With r²SCAN, we obtain for NbTi3O8 (P2/m) (+2% biaxial strain in the (010) plane, other dimensions held) a theoretical band gap of 0.00 eV.

With HSE06@PBE, we obtain for SrPbCl4 (R-3m) (under uniaxial strain of +1.5% in the [11-20] direction) a theoretical band gap of 5.28 eV.

Calculations on hafnium titanate (P4/nbm) with HSE yield a theoretical band gap of 4.66 eV. Experimentally, HfTiO4 (orthorhombic, Pbcn) has an optical gap of 3.42 eV (film, as deposited, indirect allowed transition, XPS Hf:Ti 0.48:0.52, optical absorption).

With GGA-PBE, we obtain for a 2D sheet of GaAsP2 (uniaxial strain of +1.5% parallel to the shortest primitive vector, no Poisson relaxation) a theoretical band gap of 0.41 eV.

Calculations on trigonal Te (P3121) (-2.25% uniaxial strain along [11-20]) with r²SCAN yield a theoretical band gap of 0.45 eV. Measurements on Te (P3121) find a band gap of 0.34 eV (at 10 K, by optical absorption, on a single crystal).

Calculations on alpha-cuprous aluminum chloride with GGA-PBE yield a theoretical band gap of 2.77 eV. In experiments on CuAlCl4 (P-42c), the optical gap is 4.3 eV (powder, diffuse reflectance edge).

With GGA-PBE, we obtain for tistarite (titanium sesquioxide) (under uniaxial strain of +0.5% in the [11-20] direction) a theoretical band gap of 0.00 eV. In the lab, unstrained Ti2O3 (corundum, R-3c) shows a band gap of 0.1 eV (approximate, low-temperature insulating phase).

With HSE06@PBE, we obtain for HfGeSi4N8 (Pm) ((001)-plane biaxial strain: +2.4%) a theoretical band gap of 4.32 eV.

Calculations on Ba2BiTaO6 (Pmm2) (+3% uniaxial strain along [001]) with GGA-PBE yield a theoretical band gap of 2.14 eV. In experiments on Ba2BiTaO6 (R-3), the band gap is 3.2 eV (film, 40 nm, optical absorption).

Calculations on strontium lanthanum gallate (I4mm) with GW (G₀W₀@PBE) yield a theoretical band gap of 5.22 eV.

With WC, we obtain for Zn2Mn3O8 (C2/m) a theoretical band gap of 0.73 eV.

Calculations on antifluorite potassium telluride with PBEsol0 yield a theoretical band gap of 3.74 eV.

With TPSS, we obtain for W2SiN (P4/mmm) a theoretical band gap of 0.00 eV.

Calculations on MgZnIn4O8 (F-43m) (at 9 GPa) with HSE06@PBE yield a theoretical band gap of 3.30 eV.

Calculations on WSn3STe7 (Pm) (keeping the WMo3STe7 lattice) with r²SCAN yield a theoretical band gap of 0.00 eV.

With GGA-PBEsol, we obtain for YSc3Al2N6 (C2) (+2% biaxial strain parallel to (001), zero out-of-plane strain) a theoretical band gap of 0.48 eV.

With GLLB-SC, we obtain for chalcopyrite copper gallium selenide a theoretical band gap of 1.04 eV. Experimentally, CuGaSe2 (I-42d) has a band gap of 1.68 eV (bulk).

Calculations on a 2D sheet of arsenic(III) selenide (isotropic in-plane strain of +2.4%) with PBE+D3 yield a theoretical band gap of 1.77 eV.

With r²SCAN+D3(BJ)-ATM+SOC, we obtain for Al4Te2SeS (P3m1) (keeping the Ga4Te2SeS lattice) a theoretical band gap of 1.10 eV.

With HSE06@PBE, we obtain for t-zirconium oxide (+3.38% shear, axes [110] and [001]) a theoretical band gap of 6.10 eV. Experiment gives unstrained ZrO2 (tetragonal, P42/nmc) a band gap of 5.8 eV.

With HSE06@PBE, we obtain for LaOBiS2 (P4/nmm) (+0.75% uniaxial strain along [110]) a theoretical band gap of 1.28 eV. As measured, unstrained LaOBiS2 (layered BiS2-type, P4/nmm) has a band gap of 1.1 eV (ceramic, 300 K, ultraviolet photoemission).

With vdW-DF-C09, we obtain for cubic perovskite lead titanium oxide (Pm-3m starting model) a theoretical band gap of 1.64 eV.

With PBE+D3, we obtain for LiAlPI (P6_3mc) (+2% biaxial strain parallel to (0001), zero out-of-plane strain) a theoretical band gap of 0.00 eV.

With GGA-PBEsol, we obtain for wurtzite lithium bromide (under uniaxial strain of -4.5% in the [1-100] direction) a theoretical band gap of 4.80 eV. When unstrained LiBr (Fm-3m) is measured, the band gap is 7.9 eV.